First-principles data

compound & symmetry & system & functional & remark & result & measured \\
\hline
cubic LiLuPdSn & F$\bar{4}$3m & - & r²SCAN+rVV10 & - & m$_h$* along the heaviest direction 0.24 m_0; splitting between the top two valence bands at the VBM 1.08 eV; closest approach in energy of the next band to the lowest conduction band in the vicinity of the CBM 1.22 eV; minimum splitting between the top two valence bands near the VBM 0.43 eV; electron Fermi surface complexity factor 15.6 & - \\
rhombohedral CsIrPbH$_6$ & R3m & - & r2SCAN & - & ΔE$_f$ -0.21 eV atom⁻¹ & - \\
orthorhombic Rb$_2$AuCl$_6$ & Cmmm & - & rev-vdW-DF2 & - & density 3.44 g/cc; DOS(E$_F$) 0.055 per eV per atom & - \\
tetragonal CeTh$_2$O$_4$S$_2$ & I4/mmm & - & HSE06 & - & theoretical min. direct gap 1.68 eV & - \\
La6CdIn & Fm-3m & - & r2SCAN & - & ΔE$_f$ -0.27 eV atom⁻¹ & - \\
rhombohedral potassium hexafluoroarsenate(V) & R$\bar{3}$ & - & r²SCAN+rVV10 & without LO-TO splitting & maximum zone-center phonon frequency (no LO-TO splitting) 681 cm^-1 & highest zone-centre phonon 703 cm⁻¹ (powder, infrared absorption) \\
NaBa2O & R-3m & - & r²SCAN+rVV10 & - & V/N 34.5 Å^3/atom & - \\
rhombohedral LiCu$_2$ & R$\bar{3}$m & - & optB86b-vdW & - & total magnetic moment per atom 0.00 μ_B/atom & - \\
BaSrCu2Si2 & P-3m1 & wavelength: 633, thickness: 10 & r2SCAN & - & lowest plasma energy ħω_p over all polarisations 1.33 eV; principal plasma energy ratio ħω_p,mid/ħω_p,max 1; optical transmission window width above the lowest-energy plasmon 0.00 eV; 633 nm reflectivity 61 %; plasmonic FOM (−Re ε/Im ε) at 633 nm 0.48; CIELAB L* 82 & - \\
cubic Li$_2$HgPb & Fm$\bar{3}$m & - & anisotropic Eliashberg theory in r²SCAN & - & anisotropic Eliashberg T$_c$ (r2SCAN) 3.8 K & - \\
orthorhombic aluminium oxyfluoride & Pmn2$_1$ & - & r2SCAN & - & total magnetic moment per atom 0.00 μ_B/atom & - \\
monoclinic Li$_6$PCl$_3$ & C2/m & - & r2SCAN & - & V/N 19.2 Å^3/atom & - \\